First-principles data

| compound | symmetry | case | functional | remark | result | observed |
|---|---|---|---|---|---|---|
| wurtzite ZnO | P63mc | - | HSE06@PBE | - | calculated band gap 2.45 eV | band gap 3.3 eV (adamantine, 300 K) |
| ordered Ge$_{0.5}$Si$_{0.5}$O$_2$ | F$\bar{4}$3m | - | HSE06 | - | calculated smallest direct gap 5.984 eV | - |
| SnHf$_2$MoS$_8$ | P3m1 | - | PBE+D3(BJ) | - | lattice constant a 3.528 Å; lattice constant c 22.86 Å; density 5.582 g/cm³; mean distance to the nearest neighbour 2.515 Å | - |
| ordered Na$_{0.5}$Li$_{0.5}$Cl$_{0.5}$I$_{0.5}$ | R3m | at 2 GPa | PBE | - | volume 23.5 Å³/atom | - |
| MoCoSi | P$\bar{6}$2m | - | r2SCAN | - | calculated band gap 0.00 eV | - |
| D022 TaAl$_3$ | - | - | PBEsol | - | volume 15.6 Å³/atom | volume 15.75 Å³/atom (293 K, diffraction) |
| Sr$_2$GeCrO$_6$ | P$\bar{3}$m1 | - | HSE03 | - | largest spin moment on one atom 1.789 μB | - |
| CuPt-ordered Ga2PAs | R3m | - | PET-OMat-S (machine-learned potential) | - | lowest optical phonon at the zone centre (negative if imaginary) 65.54 cm⁻¹ | - |
| YNi$_2$Ge$_2$ | I4/mmm | - | r2SCAN | - | density of states within about 0.2 eV of the Fermi level 0.614 states/eV per atom | - |
| EuCu$_4$Ga$_8$ | Fmmm | - | PBE+U | - | lattice constant a 5.254 Å; lattice constant b 12.68 Å; lattice constant c 12.79 Å | - |
| Ta$_3$VO$_{10}$ | Pm | at 20 GPa | r2SCAN | doubtful | mean electron effective mass 1.97 m_e | - |
| GaN | - | on the lattice of AlN | r2SCAN | - | calculated smallest direct gap 2.974 eV | unstrained GaN (wurtzite, P63mc): band gap 3.4 eV (optical) |
| CuNiTe$_2$ | R$\bar{3}$m | - | PET-OMat-S (machine-learned potential) | - | bulk modulus 79 GPa | - |
| Cu3AsSe2S2 | Cmm2 | - | MS2 | - | density of states within about 0.2 eV of the Fermi level 0.212 states/eV per atom | - |
| fluorite CdF$_2$ | Fm$\bar{3}$m | -4.5% uniaxial strain along [110] | HSE06@PBE | - | calculated smallest direct gap 5.509 eV | unstrained CdF2 (Fm-3m): smallest direct gap 8.4 eV |
| Mg$_2$HfSnO$_6$ | R3 | - | PBE | without LO-TO splitting | highest zone-center phonon frequency 694 cm-1 | - |
| ordered Hf$_{0.25}$Ti$_{0.75}$N | P4/mmm | +1% biaxial strain in the (001) plane, other dimensions held | SevenNet-0 (machine-learned potential) | - | energy relative to the unstrained cell 4.758 meV/atom; mean in-plane stress, positive in tension 7.258 GPa | - |
| ordered InTe$_{0.5}$Se$_{0.5}$ | Cm | -3.6% biaxial strain in the (001) plane | PBE+D3(BJ) | - | volume 30.9 Å³/atom | - |
| Si$_2$CGe | Cm | +3% uniaxial strain along [100], other dimensions held | PBE | - | density of states within about 0.4 eV of the Fermi level 0.197 states/eV per atom; energy relative to the unstrained cell 8.515 meV/atom; uniaxial stress, positive in tension 6.017 GPa | - |
| Bi$_2$Te$_3$ | R$\bar{3}$m | - | PBE+D3(BJ) | - | lowest optical phonon at the zone centre (negative if imaginary) 42.09 cm⁻¹ | - |
| 4H-SiC | - | at 12 GPa | PBEsol | - | calculated smallest direct gap 3.255 eV | SiC (3C, F-43m) at ambient pressure: smallest direct gap 5.8 eV (X5v-X1c critical point transition, assigned with band calculation, reflectivity) |
| CsCl-type CaTl | - | - | WC | - | density of states within about 0.2 eV of the Fermi level 0.487 states/eV per atom; mean Fermi velocity 9.080 10⁵ m/s | - |
| K$_2$AgBr$_3$ | P$\bar{3}$m1 | - | PET-MAD-S 1.6 (machine-learned potential) | - | elastic constant C44 12.20 GPa; Poisson's ratio (Hill average) 0.349; longitudinal speed of sound in a polycrystal 2.921 km/s; transverse speed of sound in a polycrystal 1.408 km/s; elastic Debye temperature 149.6 K | - |
| Ge$_2$SbGaTe$_5$ | P3m1 | +1.6% biaxial strain in the (0001) plane, other dimensions held | LDA | - | calculated band gap 0.00 eV | - |
| HgBiO2 | P63/mmc | at 1.5 GPa | BLYP | - | density of states within about 0.2 eV of the Fermi level 0.484 states/eV per atom | - |
| Ni$_4$AgCuSn$_2$ | R$\bar{3}$m | +2.25% uniaxial strain along [0001] | AM05 | - | density of states within about 0.2 eV of the Fermi level 0.524 states/eV per atom | - |
| SnSi$_2$O$_6$ | C222 | +1.2% uniaxial strain along [010] | HSE06@PBE | - | calculated smallest direct gap 5.131 eV | - |
| CdPbSeTe | R3m | - | r2SCAN | - | mean electron effective mass 0.46 m_e | - |
| Al2O2Se | I4/mmm | - | PBE | - | formation energy -1.81 eV/atom | - |
| NbFeCo3Cu3 | P-4m2 | - | BLYP | - | calculated band gap 0.00 eV | - |
| As | - | sheet | HSE06 | - | calculated smallest direct gap 1.512 eV | - |
| Ta$_2$CrB$_2$ | P4/mbm | - | PBE | - | volume 11.4 Å³/atom | - |